DFT results

ReWS2Se2 (space group Cm) by r2SCAN+rVV10 → mean atomic volume 19.2 A^3/atom
RbLaSnBr₆ (space group P312) by PET-OMat-S (machine-learned potential) → mean atomic volume 43.9 A^3/atom
MgHg3S2Te2 (space group Pm), +0.8% biaxial strain in the (001) plane by r2SCAN → mean atomic volume 30.1 A^3/atom
Mg₃SnTe₄ (space group I-42m) by r2SCAN → mean atomic volume 36.6 A^3/atom
Ca₄RuIr₃Ga₂Si₂ (space group Fmm2) by PBEsol → mean atomic volume 20.1 A^3/atom
LaScAs (space group P4/nmm) by MACE-MPA-0 (machine-learned potential) → mean atomic volume 24.5 A^3/atom
Ti₈Mo₂NiPt (space group I4/mmm), -0.75% biaxial strain parallel to (100) by EAM (force field) → mean atomic volume 16.3 A^3/atom
NbMoSi₄ (space group C2/m), at 3 GPa by r2SCAN+D3(BJ) → mean atomic volume 13.6 A^3/atom
CdSnGe2As4 (space group I-4) by HSE03 → mean atomic volume 27.0 A^3/atom
Na5CuO4 (space group C2/m) by r2SCAN+D3(BJ) → mean atomic volume 13.4 A^3/atom
Y₄AsP₂Se (space group P2/m) by r2SCAN+SOC → mean atomic volume 23.6 A^3/atom
LiF by r2SCAN → mean atomic volume 7.9 A^3/atom; vs experimental value: volume = 8.17 Å³/atom (diffraction)
ordered Ga₀.₂Al₀.₈P₀.₂As₀.₈ (space group Imm2) by r2SCAN+D3(BJ)-ATM+SOC → mean atomic volume 22.1 A^3/atom
ordered BaHf₀.₅Ti₀.₅RhP₂ (space group C222) by r2SCAN → mean atomic volume 21.5 A^3/atom
PbSnF₄ (space group Amm2) by PBEsol → mean atomic volume 17.2 A^3/atom
MgCd₅S₄TeSe (space group Cm) by r2SCAN → mean atomic volume 27.0 A^3/atom
CrAl₂ (space group P6/mmm) by OFR2 → mean atomic volume 13.4 A^3/atom
SiGe (space group Imm2), at 2 GPa by r2SCAN → mean atomic volume 22.0 A^3/atom
stannite-type Cu₂CdSiTe₄, [100] axis strained uniaxially by -1% by HSE06 → mean atomic volume 28.2 A^3/atom
ordered K₁.₅Na₀.₅N₂Br (space group Cm) by PET-MAD-S 1.6 (machine-learned potential) → mean atomic volume 23.9 A^3/atom
delta-AuSn (space group P6₃/mmc) by vdW-DF → mean atomic volume 26.2 A^3/atom; vs experimental value: volume = 22.35 Å³/atom (diffraction)
Pt2NiZn (space group Cmmm) by vdW-DF2 → mean atomic volume 15.3 A^3/atom
Al2Rh (space group C2/m) by r2SCAN → mean atomic volume 14.4 A^3/atom
HfSn₂O₆ (space group P-31m) by r2SCAN+D3(BJ) → mean atomic volume 12.0 A^3/atom
alpha-quartz SiO₂ (space group P3₂21), [0001] axis strained uniaxially by +1% by r2SCAN → mean atomic volume 12.7 A^3/atom; vs experimental value: unstrained SiO2 (P3221): volume = 12.55 Å³/atom (diffraction)
Sc₂Te₃ (space group C2/c) by HSE06 → mean atomic volume 30.1 A^3/atom; vs experimental value: Sc2Te3 (Fddd): volume = 29.41 Å³/atom (298 K, diffraction)
orthorhombic SrCuO₂, at 7.5 GPa by PBEsol → mean atomic volume 13.0 A^3/atom
AgBO2 (space group Cc) by MACE-MPA-0 (machine-learned potential) (remark: doubtful: it relaxed to a cell whose proportions differ from the given one's by over 8%) → mean atomic volume 16.6 A^3/atom
CaAu₂Sn₂ (space group I4/mmm) by OFR2 → mean atomic volume 24.1 A^3/atom
SnPb₄S₂Te₃ (space group Cm) by PBEsol → mean atomic volume 29.6 A^3/atom
ordered Cd₀.₅Hg₀.₅S (space group I-42d) by PET-OMAD-S (machine-learned potential) → mean atomic volume 25.0 A^3/atom
V₂GaC (space group P6₃/mmc), +3% biaxial strain parallel to (0001) by SevenNet-0 (machine-learned potential) → mean atomic volume 12.3 A^3/atom